Computed values

Within rev-vdW-DF2, HfAgSi (P-6m2, no. 187) is found to have a DOS near E$_F$ (about ±0.2 eV) of 0.552 states/eV per atom and an average electron speed at the Fermi level of 2.799 10⁵ m/s.

Within HSEsol, Ti2GaGe3 (Amm2) (+2.4% biaxial strain in the (001) plane) (remark: doubtful: the k-mesh, or the interpolation on it, may be too coarse) is found to have a DOS near E$_F$ (about ±0.2 eV) of 0.247 states/eV per atom.

Within GGA-PBEsol, GaPTe$_2$ (R-3m, no. 166) is found to have a DOS near E$_F$ (about ±0.2 eV) of 0.238 states/eV per atom, an average electron speed at the Fermi level of 5.633 10⁵ m/s, a shear modulus (VRH average) of 34.07 GPa, a VRH-averaged elastic modulus E of 83.95 GPa, an elastic stiffness coefficient c$_{11}$ of 98.39 GPa and an elastic stiffness coefficient c$_{12}$ of 18.38 GPa.

Within GGA-PBEsol, V$_2$Mn (I4/mmm, no. 139) (-1.5% equibiaxial strain in (110)) is found to have a DOS near E$_F$ (about ±0.2 eV) of 0.476 states/eV per atom, an average electron speed at the Fermi level of 5.395 10⁵ m/s, a strain energy per atom of 6.324 meV atom⁻¹ and an avg. in-plane stress (+ = tension) of -5.956 GPa.

Ti$_2$RuAl$_3$ (P3m1, no. 156) was studied in vdW-DF-C09, where its DOS near E$_F$ (about ±0.2 eV) equals 0.953 states/eV per atom.

Al$_8$Ge (I4/mmm, no. 139) was studied in r²SCAN, where its DOS near E$_F$ (about ±0.2 eV) equals 0.378 states/eV per atom.

Within GGA-PBEsol, Ca$_3$Al$_4$Ga$_2$ (P-62m, no. 189) (remark: doubtful) is found to have a DOS near E$_F$ (about ±0.2 eV) of 0.382 states/eV per atom.

TaAl (I4$_1$/amd, no. 141) was studied in HSE, where its DOS near E$_F$ (about ±0.2 eV) equals 0.444 states/eV per atom and its average electron speed at the Fermi level equals 6.108 10⁵ m/s.

Within DFT-LDA, Hf2Si (I4/mcm) (+2.4% biaxial strain in the (001) plane, other dimensions held) is found to have a DOS near E$_F$ (about ±0.2 eV) of 0.399 states/eV per atom, a strain energy per atom of 22.67 meV atom⁻¹ and an avg. in-plane stress (+ = tension) of 8.190 GPa.

Sn$_2$GePb$_5$ (Pm, no. 6) (+4.5% biaxial (001) strain at constant perpendicular cell length) was studied in HSE, where its DOS near E$_F$ (about ±0.2 eV) equals 0.174 states/eV per atom, its strain energy per atom equals 35.42 meV atom⁻¹ and its avg. in-plane stress (+ = tension) equals 3.020 GPa.

CaLa$_2$CuAl$_3$Ge$_2$ (Amm2, no. 38) was studied in r²SCAN, where its DOS near E$_F$ (about ±0.2 eV) equals 0.431 states/eV per atom.

Within GGA-PBEsol, Gd2Co2Si5Ge (Amm2) is found to have a DOS near E$_F$ (about ±0.2 eV) of 0.323 states/eV per atom, a spin polarization near the Fermi level of -14.16 % and a max. atomic spin moment m$_s$ of 6.921 Bohr magnetons.

TaPd$_2$Ni (P4/mmm, no. 123) (-2.4% equibiaxial strain in (001)) was studied in r2SCAN+rVV10, where its DOS near E$_F$ (about ±0.2 eV) equals 1.218 states/eV per atom, its average electron speed at the Fermi level equals 2.039 10⁵ m/s, its spin polarization near the Fermi level equals 45.61 %, its max. atomic spin moment m$_s$ equals 0.289 Bohr magnetons, its strain energy per atom equals 18.59 meV atom⁻¹ and its avg. in-plane stress (+ = tension) equals -9.016 GPa.

D022 hafnium trialuminide was studied in HSE, where its DOS near E$_F$ (about ±0.2 eV) equals 0.257 states/eV per atom and its average electron speed at the Fermi level equals 8.129 10⁵ m/s.

Within r2SCAN+SOC, Sc$_2$Ti$_3$Ir (R-3m, no. 166) is found to have a DOS near E$_F$ (about ±0.2 eV) of 1.069 states/eV per atom, a max. atomic spin moment m$_s$ of 0.657 Bohr magnetons and a largest magnitude of the atomic orbital moment μ$_L$ of 0.031 Bohr magnetons.

Within GGA-PBEsol, AgSc$_4$Zr (P4/mmm, no. 123) is found to have a DOS near E$_F$ (about ±0.2 eV) of 1.470 states/eV per atom, a shear modulus (VRH average) of 32.18 GPa, a VRH-averaged elastic modulus E of 83.38 GPa, an elastic stiffness coefficient c$_{11}$ of 111.6 GPa, an elastic stiffness coefficient c$_{12}$ of 28.75 GPa and an elastic stiffness coefficient c$_{13}$ of 58.90 GPa.

Within WC, white tin (elemental tin) (uniaxial strain ε = +1% along [100]) is found to have a DOS near E$_F$ (about ±0.2 eV) of 0.486 states/eV per atom and an average electron speed at the Fermi level of 12.46 10⁵ m/s.

LaRu2Si2N (I4/mmm) was studied in HISS, where its DOS near E$_F$ (about ±0.2 eV) equals 0.113 states/eV per atom.

Within HSE, Ti$_2$CdC MAX phase is found to have a DOS near E$_F$ (about ±0.2 eV) of 0.391 states/eV per atom.

Within LDA+SOC, HfTaN$_2$ (P6$_3$/mmc, no. 194) (remark: doubtful) is found to have a DOS near E$_F$ (about ±0.2 eV) of 0.427 states/eV per atom.

Nb$_2$Ga (I4/mmm, no. 139) was studied in HSE, where its DOS near E$_F$ (about ±0.2 eV) equals 0.703 states/eV per atom and its average electron speed at the Fermi level equals 3.261 10⁵ m/s.

Within GGA-PBEsol, Ti$_4$GaSn (P-6m2, no. 187) (-3% equibiaxial strain in (11-20)) is found to have a DOS near E$_F$ (about ±0.2 eV) of 0.955 states/eV per atom, a strain energy per atom of 23.85 meV atom⁻¹ and an avg. in-plane stress (+ = tension) of -8.400 GPa.

Within GGA-PBEsol, iron monoboride (FeB) (Cmcm, no. 63) (+2.4% equibiaxial strain in (001)) is found to have a DOS near E$_F$ (about ±0.2 eV) of 0.768 states/eV per atom, an average electron speed at the Fermi level of 2.794 10⁵ m/s, a spin polarization near the Fermi level of -43.81 %, a max. atomic spin moment m$_s$ of 1.368 Bohr magnetons, a strain energy per atom of 9.368 meV atom⁻¹ and an avg. in-plane stress (+ = tension) of 8.292 GPa. Experiment gives unstrained FeB (Pnma) an ordered moment of 1.1 μB (for Fe, 4 K, magnetisation).

Within DFT-LDA, RuZnGaAl (F-43m, no. 216) is found to have a DOS near E$_F$ (about ±0.2 eV) of 0.498 states/eV per atom and an average electron speed at the Fermi level of 5.804 10⁵ m/s.